First-principles data

compound	space group	experimental value	method	compressional wave velocity vp [km s⁻¹]	vT [km s⁻¹]	TD [K]
fcc Pd	-	longitudinal speed of sound = 4540 m/s, or 4.54 km/s (fcc, 293 K), transverse speed of sound = 1.932 km/s (polycrystal, 293 K), Debye temperature = 275 K (fcc, 298 K, calorimetric)	LAK	4.07	1.89	248
TiRh3	Pm-3m	Debye temperature = 526 K (calorimetric)	OFR2	6.44	3.62	495
KAl3(SO4)2(OH)6	R-3m	-	rev-vdW-DF2	6.94	4.34	663
villiaumite (NaF)	-	longitudinal speed of sound = 5.663 km/s (NaCl structure, polycrystal, derived from elastic constants and density, VRH average), transverse speed of sound = 3.33 km/s (isotropic speed), Debye temperature = 492 K (from elastic constants at 4.2 K)	r2SCAN meta-GGA	5.95	3.51	502